Within DFT (PBEsol), the Ta-W compound TaW2 in Fmmm (+0.75% strain applied along the [010] axis) is found to have an electronic DOS in a window of about ±0.2 eV centered on the Fermi energy of 0.461 states/eV per atom and an average electron speed at the Fermi level of 7.544 10⁵ m/s.
HfZr2TiN4 in C2/m (-1% uniaxial strain along [001]) was studied in DFT (PBEsol), where its electronic DOS in a window of about ±0.2 eV centered on the Fermi energy equals 0.357 states/eV per atom, its E(ε) − E(0) equals 1.263 meV/atom and its uniaxial stress σ (positive in tension) equals -3.627 GPa.
Within DFT (PBE), the lithium zirconium sulfide LiZr2S4 in C2/m ((100) in-plane biaxial strain of -3.6%, no out-of-plane cell relaxation) is found to have an electronic DOS in a window of about ±0.2 eV centered on the Fermi energy of 0.281 states/eV per atom, an E(ε) − E(0) of 29.02 meV/atom and an avg. in-plane stress (+ = tension) of -6.758 GPa.
Within DFT (LDA), NaCl-type HV is found to have an electronic DOS in a window of about ±0.2 eV centered on the Fermi energy of 0.772 states/eV per atom and an average electron speed at the Fermi level of 3.187 10⁵ m/s.
Ni2Cu5 in C2/m (+3.6% biaxial strain in the (001) plane) was studied in DFT (PBEsol), where its electronic DOS in a window of about ±0.2 eV centered on the Fermi energy equals 0.548 states/eV per atom, its E(ε) − E(0) equals 16.86 meV/atom and its avg. in-plane stress (+ = tension) equals 5.838 GPa.
GeNiPdSi in Pm (+3.6% [100]/[010] shear strain) was studied in DFT (LDA), where its electronic DOS in a window of about ±0.2 eV centered on the Fermi energy equals 0.261 states/eV per atom, its E(ε) − E(0) equals 5.584 meV/atom and its shear component of the stress tensor equals 3.676 GPa.
rock-salt AlAs was studied in PW91, where its electronic DOS in a window of about ±0.2 eV centered on the Fermi energy equals 0.420 states/eV per atom and its average electron speed at the Fermi level equals 7.194 10⁵ m/s.
A 2D form of Se3TeTiW (in-plane strain: +1.5%, biaxial) was studied in DFT (PBEsol), where its electronic DOS in a window of about ±0.2 eV centered on the Fermi energy equals 0.583 states/eV per atom.
the zirconium iron boride Zr2FeB2 in P4/mbm was studied in WC, where its electronic DOS in a window of about ±0.2 eV centered on the Fermi energy equals 0.380 states/eV per atom, its spin polarization around the Fermi energy equals -0.84 % and its maximum local spin moment equals 0.426 μB.
2H AlCu3 martensite was studied in DFT (LDA), where its electronic DOS in a window of about ±0.2 eV centered on the Fermi energy equals 0.317 states/eV per atom.
Within rev-vdW-DF2, rock-salt HfN is found to have an electronic DOS in a window of about ±0.2 eV centered on the Fermi energy of 0.305 states/eV per atom, an average electron speed at the Fermi level of 10.78 10⁵ m/s, a G_VRH of 167.9 GPa, a Young's modulus E in the Hill approximation of 419.0 GPa, a stiffness matrix element C11 of 610.1 GPa and a stiffness matrix element C12 of 110.4 GPa. Experiment gives HfN (Fm-3m) a shear modulus of 141 GPa (isotropic average), a Young's modulus of 498 GPa (rock salt, orientation average from single-crystal elastic constants), a C11 of 679 GPa (295 K, neutron scattering) and a C12 of 119 GPa (295 K, neutron scattering).
Within r2SCAN+rVV10, the Ni-Cu-Al compound Ni3Cu3Al2 in Pmm2 is found to have an electronic DOS in a window of about ±0.2 eV centered on the Fermi energy of 0.470 states/eV per atom.
Ge2Ni3PdSi2 in Pm ((100) in-plane biaxial strain of +2.4%, no out-of-plane cell relaxation) was studied in DFT (r2SCAN), where its electronic DOS in a window of about ±0.2 eV centered on the Fermi energy equals 0.289 states/eV per atom.
the Ti-Ta-Nb-Ru compound TiTa2Nb2Ru5 in P4/mmm was studied in rSCAN, where its electronic DOS in a window of about ±0.2 eV centered on the Fermi energy equals 0.831 states/eV per atom.
Within DFT (PBEsol), the Ag-Cu-Au-Sn compound Ag2Cu3AuSn2 in Pm (in the Ag2Cu3NiSn2 lattice) is found to have an electronic DOS in a window of about ±0.2 eV centered on the Fermi energy of 0.243 states/eV per atom.
Within DFT (r2SCAN), the Co-Al compound CoAl3 in P4/mmm (+2.4% biaxial strain parallel to (001)) is found to have an electronic DOS in a window of about ±0.2 eV centered on the Fermi energy of 0.461 states/eV per atom, an average electron speed at the Fermi level of 5.614 10⁵ m/s and an avg. in-plane stress (+ = tension) of 4.637 GPa.